When Heusler VMn2Al is calculated with DFT (r2SCAN) (remark: doubtful), the magnetic moment is 0.94 μB per atom. As measured, it has a saturation moment per atom of 0.4575 μB (polycrystal, 5 K, SQUID VSM magnetisation). We ran PET-OMat-S (machine-learned potential) on rock-salt FeO (under biaxial strain of -2% in the (001) plane) and found that its volume is 10.5 Å³ per atom. When unstrained FeO (Fm-3m) is measured, the volume is 10.12 Å³/atom (298 K, diffraction). When InGaS3 in Cm (under biaxial strain of +1.5% in the (010) plane) is calculated with DFT (LDA), the longest distance from S to its first shell of neighbours is 2.675 Å and the strain normal to the (010) plane is -0.859 %. We ran RPBE on RbPb2PBr2 in P-6m2 ((0001) plane strained biaxially by +2%, remaining dimensions unchanged) (remark: without LO-TO splitting) and found that its highest zone-center phonon is 183 cm⁻¹. We ran DFT (r2SCAN) on InCu7O4 in P2/m (-1.5% biaxial strain in the (100) plane) and found that its electron effective mass is 0.24 electron masses. When linnaeite (Co3S4) is calculated with DFT-PBEsol, the density of states within about 0.4 eV of the Fermi level is 0.651 states/eV per atom. When ordered CdS0.375Te0.625 in P3m1 is calculated with PET-OMat-S (machine-learned potential), the volume is 32.3 Å³ per atom. When TiGeSi4N8 in I-4 is calculated with GFN1-xTB (tight binding), the shear modulus (Hill average) is 76.80 GPa, the Young's modulus (Hill average) is 202.0 GPa, the elastic constant C11 is 253.1 GPa, the elastic constant C12 is 153.3 GPa and the elastic constant C13 is 143.3 GPa. We ran rVV10 on CdO in P4/nmm and found that its mean Fermi velocity is 2.333 10⁵ m/s. We ran DFT-PBE on HfGe3O8 in Cmmm (under biaxial strain of -3.6% in the (001) plane) and found that its calculated smallest direct gap is 2.164 eV. When TiC in P63mc (with the lattice vectors of SnC) is calculated with HSE06+SOC, the calculated band gap is 1.70 eV. When Ba2SnTiO6 in P4/mmm (under biaxial strain of -0.8% in the (001) plane) is calculated with DFT-PBE, the strain normal to the (001) plane is 0.578 %.